Simulation summary

formula; space group; system; theory; remark; result; experimental value
Ba3Pb2Si2; Immm; -; PET-OMat-S (machine-learned potential); -; volume per atom 35.8 Å3/atom; -
C2Hf2Nb3Ti; P3m1; -; GGA-PBEsol; -; formation energy -0.38 eV per atom; -
Al2Ga2S5Se; C2; -0.75% biaxial strain parallel to (001); GGA-PBEsol; -; volume per atom 17.9 Å3/atom; -
AsI6InK2; R3; -; r2SCAN meta-GGA; -; m_h* (harmonic average over directions) 0.064 m_e; -
Ge2Mn2Yb; I4/mmm; -1.6% biaxial strain parallel to (001); PET-OMat-S (machine-learned potential); not the ground state; volume per atom 16.0 Å3/atom; unstrained Ge2Mn2Yb (I4/mmm): volume = 17.89 Å³/atom (diffraction)
CdMgSe2; Amm2; +1% biaxial strain parallel to (100); DD-r2SCANH; -; "strong-absorption edge at α = 10 × 10⁴ cm⁻¹ 3.985 eV; reflectance at 589 nm 14.65 %; refractive index n (λ = 589 nm) 2.240; extinction coefficient at 589 nm 0.000; refractive index n (λ = 193 nm) 2.644; extinction coefficient at 193 nm 1.165"; -
I6In2NaY; R3; -; GGA-PBEsol; -; elastic Debye temperature θ_D 87.04 K; -
B2CaSe6Sr2; C2/m; -; N12; -; m_h* (harmonic average over directions) 0.572 m_e; -
Cl6CsI; R-3; -4.5% biaxial strain parallel to (0001); GGA-PBEsol; -; "strong-absorption edge at α = 10 × 10⁴ cm⁻¹ 2.378 eV; refractive index n (λ = 589 nm) 3.123; extinction coefficient at 589 nm 0.004; refractive index n (λ = 193 nm) 1.400; extinction coefficient at 193 nm 0.000"; -
IrO6Sc3; R-3; +1% biaxial strain in (0001), no Poisson relaxation; GGA-PBEsol; -; "m_h* (harmonic average over directions) 2.458 m_e; energy relative to the unstrained structure 2.742 meV per atom; mean in-plane stress (negative in compression) 4.035 GPa"; -
HfS2Se4Sn2; Cm; -; HSE06+D3; -; "unit-cell edge length a 14.34 Å; lattice constant b 3.735 Å; unit-cell edge length c 8.959 Å; ρ 5.744 g/cm3; mean NN distance 2.617 Å; ∠(a, c) of the conventional cell 106.4 deg"; -
AuGe3Sr; I4mm; -; HSE06 hybrid DFT; -; minimum optical phonon frequency ω_min at the Γ point (imaginary modes negative) 73.02 cm^-1; -
ZrSnS2Se2; Cm; +3% biaxial strain in the (010) plane; r2SCAN meta-GGA; -; "unit-cell edge length a 13.53 Å; lattice constant b 7.449 Å; unit-cell edge length c 7.734 Å; ρ 4.468 g/cm3; mean NN distance 2.603 Å; shortest Sn–X distance (X in the first shell) 2.594 Å"; -
Fe3Al; Fm-3m; +2% biaxial strain in the (111) plane; GGA-PBEsol; -; "N(E) within ~0.2 eV of E_F 0.905 states/eV per atom; Fermi-surface average of v_F 2.408 10⁵ m/s; spin polarization P close to the Fermi level -47.73 %; maximum site-projected spin moment 2.353 μB; MAE per atom (> 0 for easy axis) -0.032 meV per atom; magnetocrystalline anisotropy constant K (K > 0 for an easy axis) -0.439 MJ/m³"; "unstrained Fe3Al (D03, Fm-3m): magnetic anisotropy constant = -0.019 MJ/m³ (80 K, ordered); unstrained Fe3Al (DO3, Fm-3m): ordered moment = 2.16 μB (for Fe, 298 K, Fe_II site (8 Fe neighbours), spin moment, neutron diffraction)"
TiScBr6; R-3; on the lattice of TiGaBr6; GAM; -; "N(E) within ~0.2 eV of E_F 0.731 states/eV per atom; spin polarization P close to the Fermi level 100 %; maximum site-projected spin moment 0.996 μB"; -
Zr2MoGe2; P4/mbm; on the lattice of Ti2MoGe2; r2SCAN meta-GGA; -; "N(E) within ~0.2 eV of E_F 0.256 states/eV per atom; polycrystalline shear modulus in the Voigt-Reuss-Hill approximation 149.0 GPa; Young's modulus (Voigt–Reuss–Hill average) 378.7 GPa; elastic constant C11 445.9 GPa; elastic constant C12 201.5 GPa; elastic constant C13 197.7 GPa"; -